PBEsol+D3(BJ) predicts that the (11-20) surface of In5PAsSb3 in R3m (4.5 Å film) (remark: doubtful: it includes the strain energy of another functional's geometry) has a specific surface energy of 0.61 J m-2.

PBEsol gives Cd2SeS in P-4m2 a volume per atom of 26.5 Å³ per atom.

r2SCAN predicts that TiTaNbC3 in P3m1 has a volume per atom of 10.9 Å³ per atom.

PBE gives the (110) surface of SiGeO4 in I41md (4.3 Å film) a theoretical lowest direct bandgap of 3.212 eV.

PBEsol predicts that orthorhombic CoPt$_2$Ni$_2$ in Imm2, no. 44 has a volume per atom of 12.5 Å³ per atom.

r2SCAN gives the (100) facet of tetragonal ZrTiCoSi$_2$ in I$\bar{4}$m2, no. 119 (3.8 Å thick) (remark: doubtful: it includes the strain energy of another functional's geometry) a specific surface energy of 1.80 J m-2.

vdW-DF gives CoNiB in Fmmm an average DOS within approximately ±0.2 eV of the Fermi level of 0.797 states/eV per atom, a spin polarization near the Fermi level of -17.61 % and a maximum spin magnetic moment on a single atom of 0.606 μB.

WC predicts that the (110) facet of CsCl-type thallium(I) iodide in Pm$\bar{3}$m, no. 221 (14.9 Å thick) has a theoretical bandgap energy of 1.70 eV. In the lab, bulk TlI (Cmcm) shows a band gap of 2.87 eV (single crystal, 2 K, polarised reflectance).

MACE-MPA-0 (machine-learned potential) predicts that cubic Sc$_2$ZnO$_4$ in Fd$\bar{3}$m, no. 227 has an isotropic aggregate V$_P$ of 7.691 km/s, a polycrystalline transverse sound velocity of 4.060 km/s and a Debye temperature Θ$_D$ from the average sound velocity of 586.2 K.

RPBE predicts that the (010) facet of orthorhombic Ga$_2$AlSb$_3$ in Imm2, no. 44 (13.0 Å thick) has an electron affinity of 3.73 eV.

rev-vdW-DF2 gives the (110) surface of TaNbC2 in P4/mmm (6.7 Å film) (remark: doubtful: it includes the strain energy of another functional's geometry) a specific surface energy of 1.92 J m-2.

LDA gives the (11$\bar{2}$0) facet of w-boron nitride in P6$_3$mc, no. 186 (3.8 Å thick) (remark: doubtful: it includes the strain energy of another functional's geometry) a specific surface energy of 3.11 J m-2.

r²SCAN+D3(BJ) predicts that monoclinic InGaP$_2$ in Cm, no. 8 (remark: doubtful: it includes the strain energy of another functional's geometry) has an E$_f$ of -0.27 eV per atom.

PBE predicts that the (11-20) surface of CdZnS2 in P3m1 (5.9 Å film) has a specific surface energy of 0.32 J m-2.

PBEsol gives the (11-20) surface of WP in P-6m2 (6.4 Å film) an average DOS within approximately ±0.2 eV of the Fermi level of 0.588 states/eV per atom.

HSE06@PBE gives a 2D form of monoclinic In$_5$GaSe$_6$ in Cm, no. 8 (1 ML) (remark: doubtful) an electron affinity of 4.02 eV.

PBE gives a $\mathrm{V_{Al}}$[0] center (next to 1 As and 3 Sb) in rhombohedral Ga$_2$Al$_2$As$_3$Sb in R3m, no. 160 (32 atoms per supercell) (remark: doubtful) a total spin magnetic moment of the cell of 0.175 μB and a maximum spin magnetic moment on a single atom of 0.029 μB.

GFN1-xTB (tight binding) gives orthorhombic NbMoW$_2$Se$_8$ in Pmm2, no. 25 an average DOS within approximately ±0.4 eV of the Fermi level of 0.300 states/eV per atom, a Hill-averaged shear modulus G$_H$ of 29.72 GPa, a VRH-averaged elastic modulus E of 74.87 GPa, a maximum zone-centre phonon frequency ω$_{max}$ of the modelled cell of 299.9 cm-1, an excess enthalpy over a mechanical mixture of Pmm2 NbMo$_3$Se$_8$ and Pmm2 NbW$_3$Se$_8$ of 2.583 meV per atom and a ν (Hill average) of 0.260.

PBE+D3(BJ) predicts that a $\mathrm{Ba_{i}}$[0] center in trigonal barium disilicide (supercell of 54 atoms, under silicon-rich conditions) (remark: doubtful: it includes the strain energy of another functional's geometry) has a formation energy E$_f$ of 5.33 eV.

AM05 gives the (11$\bar{2}$0) facet of trigonal Li$_3$LaCSe in P3m1, no. 156 (10.1 Å thick) (remark: doubtful: it includes the strain energy of another functional's geometry) a specific surface energy of 0.74 J m-2.

PW91 gives a $\mathrm{Na_{Mg}}$ center (site 3 of 3) in orthorhombic Mg$_5$ZnO$_6$ in Cmmm, no. 65 (1/20 substitution) (remark: doubtful: it includes the strain energy of another functional's geometry) a substitution energy E$_{sub}$ of 3.94 eV.

PBE0+D3(BJ) gives cubic barium zirconate in Pm$\bar{3}$m, no. 221 a theoretical bandgap energy of 5.40 eV. As measured, BaZrO3 (Pm-3m) has a band gap of 4.97 eV (powder, 295 K, diffuse reflectance).

HSE06@PBE gives monoclinic HfPtS$_2$Se$_2$ in Pm, no. 6 a theoretical max. energy gap near E$_F$ of 1.201 eV and a theoretical E$_{LUMO}$ − E$_{HOMO}$ of 1.201 eV.

PBE predicts that a 2D form of orthorhombic WMoS$_4$ in Pmma, no. 51 (thickness of 2 layers) has an IP of 5.37 eV.

r2SCAN gives Sb substituting for Si in orthorhombic MgSiN2 in Pna21 (1 in 8) a total spin magnetic moment of the cell of 1 μB and a maximum spin magnetic moment on a single atom of 0.197 μB.

PBEsol predicts that the (100) surface of D022 VNi3 in I4/mmm (5.2 Å film) has a mean NN distance of 2.410 Å, a distance between the top and bottom atomic planes of the slab of 3.388 Å and a shortest nearest-neighbor distance of 2.401 Å.

HSEsol gives a $\mathrm{Cl_{O}}$ center (site 2 of 2) in rhombohedral Ni$_3$TeO$_6$ (nickel orthotellurate) in R3, no. 146 (1/24 substitution) (remark: not the ground state) a theoretical max. energy gap near E$_F$ of 1.149 eV, a theoretical E$_{LUMO}$ − E$_{HOMO}$ of 0.398 eV, a total spin magnetic moment of the cell of 23 μB and a maximum spin magnetic moment on a single atom of 1.697 μB. In experiments on Ni3TeO6 (R3), the optical gap is 2.6 eV (roughly, the onset of strong interband transitions, at 4.2 and 300 K, from optical transmittance, on a single crystal).

r2SCAN gives the (100) facet of tetragonal Ni$_3$IrGe$_2$Si$_2$ in I4mm, no. 107 (11.6 Å thick) an average DOS within approximately ±0.2 eV of the Fermi level of 0.378 states/eV per atom.

LDA predicts that chalcopyrite zinc germanium arsenide in I$\bar{4}$2d, no. 122 has an a-axis lattice constant of 5.596 Å, a c-axis length of 11.09 Å, a mass per unit volume of 5.506 g/cm3, a mean NN distance of 2.410 Å and a shortest nearest-neighbor distance of 2.405 Å. Experimentally, it has a = 5.672, c = 11.153 Å (chalcopyrite, 298 K) and a density of 5.32 g/cm³ (chalcopyrite).

PBE predicts that the (010) facet of orthorhombic Ca$_2$PtZn in Amm2, no. 38 (4.2 Å thick) has an average DOS within approximately ±0.2 eV of the Fermi level of 0.375 states/eV per atom.

SevenNet-l3i5 (machine-learned potential) predicts that a $\mathrm{Au_{Os}}$ center in tetragonal ThOs$_2$Si$_2$ in I4/mmm, no. 139 (1/10 substitution) has a substitution energy E$_{sub}$ of 0.92 eV.

PBE+D3(BJ) predicts that a $\mathrm{Sn_{In}}$ center (site 1 of 2) in 3R-indium monoselenide (1/14 substitution) (remark: doubtful) has a c-axis length of 24.82 Å.